Calculations on the (11-20) surface of SrIn2P2 in R-3m (6.1 Å film) with hybrid DFT (HSE06) yield a computed min. direct gap of 0.309 eV. As measured, bulk CdSnO3 (Pnma) has an optical gap of 3.0 eV (at an unstated temperature). Calculations on the (100) surface of CdSnO3 in Pnma (11.2 Å film) with DFT (LDA) yield a computed min. direct gap of 0.817 eV. With hybrid DFT (HSE06), we obtain for the (11-20) facet of BaO6RhTe in P312, trigonal (10.5 Å film) a computed min. direct gap of 2.418 eV. As measured, AgBr (phase not stated) has a smallest direct gap of 4.44 eV (4.2 K, exciton peak plus binding energy, optical absorption). With DFT (LDA), we obtain for rock-salt AgBr in Fm-3m a computed min. direct gap of 2.231 eV. With HSE12, we obtain for barium nickelate (BaNiO3) in P6_3mc, hexagonal a computed min. direct gap of 3.606 eV. With hybrid DFT (HSE06), we obtain for the (001) facet of ordered Sc0.8Ga0.2N in Immm, orthorhombic (7.8 Å film) a computed min. direct gap of 1.333 eV. With HISS, we obtain for a sheet of Sn2ZrF8 in C2/m (1 layer) a computed min. direct gap of 6.339 eV. With hybrid DFT (HSE06), we obtain for the (100) facet of Cs2F5OV in I4mm, tetragonal (6.2 Å film) a computed min. direct gap of 4.983 eV.